First-principles data

Compound & Space group & Theory & Remark & Result & experiment \\
\hline
hexagonal CuAl$_{6}$Ge$_{2}$ & No. 189 & GGA-PBEsol & - & density 4.185 g/cm3; mean NN distance 2.543 Å; lattice parameter a 6.681 Å; lattice parameter c 3.805 Å; avg. NN distance at the Cu site (9 neighbors) 2.528 Å & - \\
orthorhombic Ca$_{2}$CdO$_{3}$ & No. 71 & HSE06 hybrid DFT & - & calculated E$_{g}$^dir 3.911 eV & - \\
trigonal TaCo$_{2}$P$_{2}$ & No. 164 & AM05 & - & density of states within about 0.2 eV of the Fermi energy 0.529 states/eV per atom & - \\
hexagonal CaMg$_{7}$ & No. 187 & DFT-LDA & doubtful & mixing enthalpy (reference states: Mg and Ca, both in space group P63/mmc) -2.457 meV/atom & - \\
rhombohedral Cr$_{2}$S$_{3}$ & No. 167 & LC-ωPBE & - & highest spin magnetic moment among all atomic sites 2.952 μB & Cr2S3 (β, R-3): ordered moment = 1.36 μB (for Cr, 4.2 K, Cr II site) \\
tetragonal BaPtZn$_{2}$Ga & No. 107 & MS0 & - & volume 21.3 Å3/atom & - \\
monoclinic GaAs & No. 12 & DFT-LDA & - & volume 22.5 Å3/atom & GaAs (F-43m): volume = 22.59 Å³/atom (diffraction) \\
Hf3TaCN3 & Pm-3m & r2SCAN meta-GGA & - & density 13.93 g/cm3; mean NN distance 2.256 Å; lattice parameter a 4.512 Å; avg. NN distance at the Ta site (6 neighbors) 2.256 Å & - \\